Crystal; Symmetry; System; Functional; Remark; V/N [Å3/atom]; measured
orthorhombic InAl3P3Sb; Pmm2; -; SG4; -; 23.4; -
trigonal Ti6N; P-31m; +1% biaxial strain in the (0001) plane; MS-PBEl; -; 15.8; -
CSiGe2; Pmm2; -; HSE; -; 15.8; -
stannite Ag2ZnSiSe4; -; -; MACE-MPA-0 (machine-learned potential); -; 25.1; -
trigonal ordered Mg0.5Zn0.5O; P3m1; +1.5% uniaxial strain along [0001]; r²SCAN; -; 11.9; -
trigonal Ga3AlAs2Sb2; P3m1; -; r²SCAN; -; 25.8; -
tetragonal Sr2SiO4; I4/mmm; -; r²SCAN; -; 12.0; -
AuAl; Pnma; -; HSE; -; 17.2; -
scheelite-type CaMoO4; I41/a; +1% biaxial strain in the (110) plane; r²SCAN; -; 13.1; unstrained CaMoO4 (I41/a): volume = 12.99 Å³/atom (298 K, diffraction)
tetragonal CsRbAg2S2; P4mm; -; PET-MAD-S 1.6 (machine-learned potential); -; 26.9; -
Pd2PtSn; P4/mmm; -; MACE-MPA-0 (machine-learned potential); -; 16.7; -
monoclinic NaLi3B2F10; C2/m; +0.5% biaxial strain in the (001) plane; r²SCAN; -; 10.7; -
cubic Ca2Ir; Fm-3m; -; r²SCAN; -; 26.7; -
trigonal GaAl5N5Sb; P3m1; -; LDA; -; 12.6; -
rhombohedral InGa2B2P5; R3m; at 1.5 GPa; r²SCAN+D4+SOC; -; 17.3; -
tetragonal LaCuGe2Si; I4mm; -; GGA-PBEsol; -; 18.5; -
orthorhombic RbKH2I4; I222; -; r²SCAN; -; 36.7; -
orthorhombic MgPtPdGa; Pmmm; -; GGA-PBEsol; -; 14.8; -
trigonal PtTiNb2S8; P3m1; -1.2% biaxial strain in the (0001) plane; r²SCAN+D3(BJ); -; 19.0; -
orthorhombic Al2Ga2SbAs3; Pmm2; -; r²SCAN-L; -; 24.4; -
tetragonal Mg2PdH4; I4/mmm; -; LDA; -; 8.6; -
orthorhombic TiAl; Pnma; -; BEEF-vdW; -; 16.2; -
hexagonal ordered Ge0.5Si0.5C; P-6m2; at 1.5 GPa; rev-vdW-DF2; -; 14.3; -
cubic TiWZn4; F-43m; -; r²SCAN; -; 14.0; -
tetragonal LaAgSb2; P4/nmm; -; GGA-PBEsol; -; 25.5; -
rhombohedral In2Ga3N3Sb2; R3m; -; HSE; -; 18.6; -
Ga4SbPBi2; I-4; -; B3LYP; -; 29.4; -
Mo4Cu; I4/m; -; r²SCAN+SOC; -; 15.0; -
tetragonal BeH2; I-42d; -3.6% uniaxial strain along [100]; r²SCAN; -; 7.8; unstrained BeH2 (Ibam): volume = 8.09 Å³/atom (diffraction)
monoclinic Cs2Li4LaAcAs4; C2/m; -; GGA-PBEsol; -; 27.1; -
CaCuAsN; P4/nmm; -; HSE03; -; 15.8; -
orthorhombic SnS2; Pnnm; -; TM; doubtful: it relaxed to a cell whose proportions differ from the given one's by over 8%; 24.0; -